| Crystal | Symmetry | System | Theory | Remark | Result | experimental value |
|---|---|---|---|---|---|---|
| Cs₂Na₂PBr | P4mm, #99 | - | DFT (LDA) | - | heat of formation -1.00 eV per atom | - |
| SbB₅P₆ | Amm2, #38 | - | PBE+D3(BJ) | - | V/N 16.2 Å³/atom | - |
| pyrite-type PtSb₂ | - | - | rev-vdW-DF2 | - | V/N 23.9 Å³/atom | volume 22.28 Å³/atom (diffraction) |
| Mo2SSe3 | P3m1 | - | GFN1-xTB (tight binding) | doubtful: it relaxed to a cell whose proportions differ from the given one's by over 8% | calculated minimum direct energy gap 0.923 eV | - |
| Ru7Ni3 | Amm2 | +1.6% biaxial strain in the (100) plane, other dimensions held | DFT (PBE) | - | mean nearest-neighbour distance 2.615 Å; d_min(Ni–first shell) 2.565 Å; maximum first-shell bond length around nickel 2.733 Å | - |
| Mn₂V₂Ta₂O₉ (manganese vanadium tantalum oxide) | P3̄c1, #165 | - | PBE+U | - | heat of formation -2.71 eV per atom | - |
| Hf₂ZrCN₂ | Imm2, #44 | - | PET-OMAD-S (machine-learned potential) | - | K_0 242 GPa | - |
| ordered Hf₀.₅Ti₀.₅GeO₄ | C2/m, #12 | (010) plane strained biaxially by -2% | GLLB-SC | - | hole effective mass m_h* harmonically averaged over directions 1.961 m0 | - |